YMn6Sn6 (P6/mmm); DFT-r2SCAN (remark: metallic, and in good metals electrons carry most of the heat); electronic thermal conductivity by Wiedemann Franz at 300 K (PBEsol): 37 W/(m K); bulk over shear modulus: 1.22; longitudinal sound speed: 4.06 km/s; transverse sound speed: 2.54 km/s; mean sound speed: 2.80 km/s; Debye temperature: 309 K; minimum lattice thermal conductivity: 0.70 W/(m K)
Ca2Zn2Si3 (Cmcm); DFT-r2SCAN (remark: metallic, and in good metals electrons carry most of the heat); electronic thermal conductivity by Wiedemann Franz at 300 K: 8.4 W/(m K); bulk over shear modulus: 1.58; longitudinal sound speed: 5.93 km/s; transverse sound speed: 3.48 km/s; mean sound speed: 3.85 km/s; Debye temperature: 430 K; minimum lattice thermal conductivity: 1.0 W/(m K)
ScZr₄TiSi₄ (P4/m); DFT-r2SCAN (remark: metallic, and in good metals electrons carry most of the heat); electronic thermal conductivity by Wiedemann Franz at 300 K: 8.7 W/(m K); bulk over shear modulus: 1.40; longitudinal sound speed: 7.05 km/s; transverse sound speed: 4.26 km/s; mean sound speed: 4.71 km/s; Debye temperature: 533 K; minimum lattice thermal conductivity: 1.2 W/(m K)
indium monobismuthide (P4/nmm); r2SCAN+rVV10 (remark: metallic, and in good metals electrons carry most of the heat); electronic thermal conductivity by Wiedemann Franz at 300 K (r2SCAN): 15 W/(m K); bulk over shear modulus: 2.14; longitudinal sound speed: 2.59 km/s; transverse sound speed: 1.39 km/s; mean sound speed: 1.55 km/s; Debye temperature: 148 K; minimum lattice thermal conductivity: 0.31 W/(m K) [measured: Debye temperature = 120 K (single crystal, calorimetric, adiabatic heat-pulse calorimetry)]
SrCaPdGa (Amm2); DFT-r2SCAN (remark: metallic, and in good metals electrons carry most of the heat); electronic thermal conductivity by Wiedemann Franz at 300 K: 30 W/(m K); bulk over shear modulus: 2.11; longitudinal sound speed: 3.50 km/s; transverse sound speed: 1.89 km/s; mean sound speed: 2.11 km/s; Debye temperature: 207 K; minimum lattice thermal conductivity: 0.44 W/(m K)
AgAl₅ (P3̄m1); DFT-r2SCAN (remark: metallic, and in good metals electrons carry most of the heat); electronic thermal conductivity by Wiedemann Franz at 300 K: 130 W/(m K); bulk over shear modulus: 3.24; longitudinal sound speed: 5.72 km/s; transverse sound speed: 2.67 km/s; mean sound speed: 3.01 km/s; Debye temperature: 354 K; minimum lattice thermal conductivity: 0.96 W/(m K)
LuCo3B2 (P6/mmm); DFT-r2SCAN (remark: metallic, and in good metals electrons carry most of the heat); electronic thermal conductivity by Wiedemann Franz at 300 K: 45 W/(m K); bulk over shear modulus: 1.53; longitudinal sound speed: 6.47 km/s; transverse sound speed: 3.82 km/s; mean sound speed: 4.23 km/s; Debye temperature: 576 K; minimum lattice thermal conductivity: 1.6 W/(m K) [measured: Debye temperature = 476 K (calorimetric, specific heat)]
Y2Ni3PdGe4 (P-4m2); DFT-r2SCAN (remark: metallic, and in good metals electrons carry most of the heat); electronic thermal conductivity by Wiedemann Franz at 300 K: 32 W/(m K); bulk over shear modulus: 2.47; longitudinal sound speed: 5.16 km/s; transverse sound speed: 2.65 km/s; mean sound speed: 2.97 km/s; Debye temperature: 348 K; minimum lattice thermal conductivity: 0.90 W/(m K)